{"formula": "Mn3TlO4", "sg": "Fm-3m", "xc": "PBE+U", "lattice constant a [Å]": 9.684}
{"formula": "YLaB₆C₆", "sg": "R3m", "case": "(0001)-plane biaxial strain: +1%", "xc": "PBEsol", "lattice constant a [Å]": 6.194, "lattice constant c [Å]": 12.34, "density [g/cm³]": 4.431, "mean distance to the nearest neighbour [Å]": 1.669, "shortest distance from C to its first shell of neighbours [Å]": 1.516, "longest distance from C to its first shell of neighbours [Å]": 1.608}
{"formula": "CoRuMo₄", "sg": "R-3m", "case": "external pressure of 1.5 GPa", "xc": "PBEsol", "lattice constant a [Å]": 3.671, "lattice constant c [Å]": 24.36, "density [g/cm³]": 9.530, "mean distance to the nearest neighbour [Å]": 2.464, "shortest distance from Mo to its first shell of neighbours [Å]": 2.414, "longest distance from Mo to its first shell of neighbours [Å]": 3.137}
{"formula": "WMoSe3Te", "sg": "P3m1", "xc": "PBE+D3(BJ)", "lattice constant a [Å]": 3.331, "lattice constant c [Å]": 13.01, "density [g/cm³]": 8.557, "mean distance to the nearest neighbour [Å]": 2.566, "shortest distance from W to its first shell of neighbours [Å]": 2.545, "longest distance from W to its first shell of neighbours [Å]": 2.547}
{"formula": "Cr2TlO5", "sg": "Pmn21", "xc": "PBE+U", "lattice constant a [Å]": 3.880, "lattice constant b [Å]": 6.910, "lattice constant c [Å]": 10.34}
{"formula": "InCo₆La₁₂", "sg": "Im-3", "xc": "PBE", "lattice constant a [Å]": 10.17}
{"formula": "SnHfSr₃O₇", "sg": "I4mm", "xc": "PBEsol", "lattice constant a [Å]": 4.083, "lattice constant c [Å]": 20.64, "density [g/cm³]": 6.484, "mean distance to the nearest neighbour [Å]": 2.166, "shortest distance from Sr to its first shell of neighbours [Å]": 2.378, "longest distance from Sr to its first shell of neighbours [Å]": 2.897}
{"formula": "Sn4Si4C5Ge3", "sg": "Pm", "case": "-2.25% biaxial strain in the (100) plane", "xc": "r²SCAN", "lattice constant a [Å]": 6.450, "lattice constant b [Å]": 3.453, "lattice constant c [Å]": 11.81, "density [g/cm³]": 5.459, "mean distance to the nearest neighbour [Å]": 2.058, "shortest distance from Si to its first shell of neighbours [Å]": 1.868}
{"formula": "Al₂InAs₃", "sg": "P3m1", "xc": "r²SCAN", "lattice constant a [Å]": 4.112, "lattice constant c [Å]": 10.10, "density [g/cm³]": 4.421, "mean distance to the nearest neighbour [Å]": 2.481, "shortest distance from In to its first shell of neighbours [Å]": 2.579, "longest distance from In to its first shell of neighbours [Å]": 2.639}
{"formula": "GaN₅O₁₄", "sg": "I-4", "case": "external pressure of 3 GPa", "expt.": "GaN5O14 (I-4) at ambient pressure: a = 9.277, c = 6.115 Å (single crystal, 298 K, single-crystal X-ray diffraction)", "xc": "r2SCAN+D3(BJ)", "lattice constant a [Å]": 8.615, "lattice constant c [Å]": 5.719, "density [g/cm³]": 2.846, "mean distance to the nearest neighbour [Å]": 1.265, "shortest distance from O to its first shell of neighbours [Å]": 1.133, "longest distance from O to its first shell of neighbours [Å]": 1.340}
{"formula": "TiHfS₄", "sg": "P-3m1", "xc": "PBE+D3(BJ)", "lattice constant a [Å]": 3.499, "lattice constant c [Å]": 11.27, "density [g/cm³]": 4.929, "mean distance to the nearest neighbour [Å]": 2.481, "shortest distance from S to its first shell of neighbours [Å]": 2.442, "longest distance from S to its first shell of neighbours [Å]": 2.520}
{"formula": "SnAuCe", "sg": "P6₃mc", "expt.": "a = 4.727, c = 7.716 Å (diffraction)", "xc": "PBEsol", "lattice constant a [Å]": 4.734, "lattice constant c [Å]": 7.403, "density [g/cm³]": 10.54, "mean distance to the nearest neighbour [Å]": 2.892, "shortest distance from Ce to its first shell of neighbours [Å]": 3.058, "longest distance from Ce to its first shell of neighbours [Å]": 3.701}
{"formula": "CoFeCrSi", "sg": "F-43m", "case": "external pressure of 10 GPa", "xc": "PBE", "lattice constant a [Å]": 5.574, "density [g/cm³]": 7.474, "mean distance to the nearest neighbour [Å]": 2.414, "shortest distance from Si to its first shell of neighbours [Å]": 2.414, "longest distance from Si to its first shell of neighbours [Å]": 2.414, "change in volume [%]": -4.327}
{"formula": "Pb₂CGe", "sg": "P3m1", "case": "external pressure of 4 GPa", "xc": "rev-vdW-DF2", "lattice constant a [Å]": 3.532, "lattice constant c [Å]": 25.02, "density [g/cm³]": 9.193, "mean distance to the nearest neighbour [Å]": 2.519, "shortest distance from Ge to its first shell of neighbours [Å]": 2.765, "longest distance from Ge to its first shell of neighbours [Å]": 3.113}
{"formula": "Ti₂AgInO₆", "sg": "I-42m", "xc": "r²SCAN", "lattice constant a [Å]": 5.364, "lattice constant c [Å]": 7.712, "density [g/cm³]": 6.202, "mean distance to the nearest neighbour [Å]": 2.037}
{"formula": "Li2PbTiO4", "sg": "I-4m2", "xc": "PBE", "lattice constant a [Å]": 4.115, "lattice constant c [Å]": 11.99, "density [g/cm³]": 5.445, "mean distance to the nearest neighbour [Å]": 2.088, "shortest distance from Ti to its first shell of neighbours [Å]": 1.978, "longest distance from Ti to its first shell of neighbours [Å]": 2.058}